| formula | symmetry | system | theory | result | experimental value |
|---|---|---|---|---|---|
| ordered In0.5Al0.5As | Ima2, #46 | neutral Al antisite on the In site (Al_{In}) (site 1 of 2), cell size N_atoms = 32 | DFT (PBE) | calculated max. energy gap near E_F 0.513 eV; calculated E_gap (HOMO-LUMO) 0.513 eV | - |
| TiO2 | Pnma | (001) surface, 13.5 Å film | DFT (PBEsol) | VBM depth below vacuum 6.65 eV | TiO2 (P42/mnm): ionisation energy = 7.36 eV (single crystal, (001) face, photoelectron spectroscopy) |
| ZrTi5N6 | P-3m1, #164 | neutral Ti vacancy (V_{Ti}) (site 1 of 3), cell size N_atoms = 48 | DFT (PBEsol) | DOS near E_F (about ±0.4 eV) 0.362 states/eV per atom | - |
| ordered Ta3Ge0.5Si0.5 | Pm-3, #200 | - | DFT (PBEsol) | DOS near E_F (about ±0.4 eV) 0.925 states/eV per atom | - |